Computed values

| Compound | Space group | Case | Theory | Remark | Result | measured |
|---|---|---|---|---|---|---|
| Na2Cl3 | R-3c, rhombohedral | - | PET-MAD-S 1.6 (machine-learned potential) | - | E_f -1.44 eV atom⁻¹ | - |
| Li3N | P6/mmm | +2% biaxial strain in the (0001) plane, other dimensions held | PBEsol | doubtful | static εr 11.8 | unstrained Li3N (P6/mmm): static permittivity = 10.5 (in the basal plane, infrared reflectivity) |
| HfWN2 | P-6, hexagonal | - | PET-OMat-S (machine-learned potential) | - | Hill shear modulus 147.0 GPa; E_Hill 376.4 GPa; single-crystal elastic constant C11 454.6 GPa; single-crystal elastic constant C12 228.5 GPa; single-crystal elastic constant C13 158.2 GPa; single-crystal elastic constant C33 574.3 GPa | - |
| Ni2PtCuAl2 | P-4m2, tetragonal | - | PBEsol | - | E_f -0.18 eV atom⁻¹ | - |
| CdSeMoO6 | - | ultrathin sheet, in-plane εxx = εyy = +0.5% | CHGNet 0.3.0 (machine-learned potential) | - | strain-induced change in total energy 0.234 meV/atom; mean normal membrane stress (tension positive) 0.489 N/m | - |
| Mn4O5 | Cmcm, orthorhombic | - | MACE-MPA-0 (machine-learned potential) | not the ground state | lowest optical phonon frequency at Γ (imaginary shown as negative) -181.6 cm-1 | - |
| Ta6AuAg | Pm-3, cubic | - | LDA | - | average DOS within approximately ±0.2 eV of the Fermi level 1.383 states/eV per atom | - |
| MoSnSi | P3_212, trigonal | -1% (0001) biaxial strain | MACE-MPA-0 (machine-learned potential) | - | strain-induced change in total energy 2.575 meV/atom; average in-plane stress (tensile positive) -2.634 GPa | - |
| MnCd2S3 | I-4m2 | on the lattice of MnHg2S3 | r2SCAN+rVV10 | - | calculated energy gap 1.65 eV | - |
| CdSiMoO6 | P312, trigonal | uniaxial strain ε = +2.4% along [1-100] | PET-OMat-S+D3(BJ) (machine-learned potential) | - | volume 11.5 Å³/atom | - |
| TiSnS4 | - | ultrathin sheet | PBEsol | doubtful | E_vac − EF 6.61 eV | - |
| germanium(II) telluride (GeTe) | - | ultrathin sheet, in-plane εxx = εyy = +1.5% | SCAN | - | ionization potential (IP) 4.30 eV | - |
| TaWNbP3 | P3m1, trigonal | - | MACE-MPA-0 (machine-learned potential) | - | lowest optical phonon frequency at Γ (imaginary shown as negative) 87.86 cm-1 | - |
| lithium hexafluoroarsenate(V) (LiAsF6) | R-3, rhombohedral | +1% (10-10) biaxial strain | PBE | - | average electron effective mass 1.26 m_e | - |
| cobalt(IV) oxide (CoO2) | - | ultrathin sheet, uniaxially strained in-plane by +1.6%, normal to a shortest lattice vector | r2SCAN | doubtful: the cells may be in different spin or electronic states, so their differences needn't come from the stated change | largest local magnetic moment (spin contribution) 0.948 Bohr magnetons | - |
| InAlNSb | Cm, monoclinic | - | PET-MAD-S 1.6 (machine-learned potential) | - | lowest optical phonon frequency at Γ (imaginary shown as negative) 30.63 cm-1 | - |